{"compound": "MgHg3S4", "space_group": "Pm, no. 6", "method": "TASK", "theoretical band gap [eV]": 1.39}
{"compound": "WMo2Ni2", "space_group": "C2/m, no. 12", "method": "PET-OMat-S (machine-learned potential)", "volume [Å³ per atom]": 13.9}
{"compound": "LaYBr3Cl3", "space_group": "P-6", "method": "HSE06@PBE", "theoretical smallest direct gap [eV]": 5.680}
{"compound": "titanium (Ti)", "space_group": "P6/mmm, no. 191", "method": "PW91", "density of states within about 0.2 eV of the Fermi level [states/eV per atom]": 0.976, "mean Fermi velocity [10⁵ m/s]": 2.171, "shear modulus (Hill average) [GPa]": 62.93, "Young's modulus (Hill average) [GPa]": 160.6, "elastic constant C11 [GPa]": 206.8, "elastic constant C12 [GPa]": 89.50, "measured": "shear modulus 60 GPa (polycrystal, resonant ultrasound), Young's modulus 152 GPa (polycrystal, resonant ultrasound), C11 178.9 GPa (300 K, measured polycrystal stiffness), C12 90.2 GPa (300 K, measured polycrystal stiffness)"}
{"compound": "Mg2CdZnO4", "space_group": "P3m1, no. 156", "method": "DFT-PBEsol", "elastic constant C13 [GPa]": 92.33, "elastic constant C33 [GPa]": 188.0, "elastic constant C44 [GPa]": 29.97}
{"compound": "wurtzite gallium monoarsenide", "system": "in the AlAs lattice", "method": "DFT-PBE", "theoretical smallest direct gap [eV]": 0.242, "measured": "unstrained GaAs (zincblende, F-43m): band gap 1.43 eV"}
{"compound": "HgZnCl4", "system": "sheet", "method": "HSE06@PBE", "theoretical smallest direct gap [eV]": 4.016}
{"compound": "FePI", "space_group": "Pmn21, no. 31", "method": "PBEsol+U", "theoretical smallest direct gap [eV]": 0.989}
{"compound": "antiperovskite Ti3AlN", "system": "uniaxially strained by +1.5% along [110]", "method": "DFT-PBE", "remark": "without LO-TO splitting", "highest zone-center phonon [cm⁻¹]": 639}
{"compound": "Mg2Sb", "space_group": "Fm-3m, no. 225", "method": "SevenNet-0 (machine-learned potential)", "shear modulus (Hill average) [GPa]": 10.42, "Young's modulus (Hill average) [GPa]": 28.52, "elastic constant C11 [GPa]": 48.31, "elastic constant C12 [GPa]": 29.92, "elastic constant C44 [GPa]": 11.33, "Poisson's ratio (Hill average)": 0.368}
{"compound": "NiAg", "space_group": "P4/mmm, no. 123", "method": "PET-OMat-S (machine-learned potential)", "shear modulus (Hill average) [GPa]": 45.29, "Young's modulus (Hill average) [GPa]": 121.9, "elastic constant C11 [GPa]": 204.9, "elastic constant C12 [GPa]": 77.19, "elastic constant C13 [GPa]": 117.1, "elastic constant C33 [GPa]": 152.7}
{"compound": "CuAl", "space_group": "P-6m2", "system": "-0.75% uniaxial strain along [0001]", "method": "DFT-PBE", "mean transverse strain [%]": 0.207}
{"compound": "K2SbBiO6", "space_group": "P4/mmm, no. 123", "system": "at 4 GPa", "method": "SevenNet-0 (machine-learned potential)", "volume [Å³ per atom]": 13.9}
{"compound": "HgCdO2", "space_group": "R3m, no. 160", "method": "DFT-PBEsol", "volume [Å³ per atom]": 17.0, "measured": "HgCdO2 (C2/m): volume 15.04 Å³/atom (diffraction)"}
{"compound": "Rb2AgYCl6", "space_group": "Fm-3m, no. 225", "method": "DFT (r2SCAN)", "volume [Å³ per atom]": 30.0}
{"compound": "V2Se8I", "space_group": "I422, no. 97", "method": "DFT (r2SCAN)", "remark": "doubtful: the cells may differ in a second way, such as a distortion that only some of them made, so their differences needn't come from the stated change", "theoretical band gap [eV]": 0.00}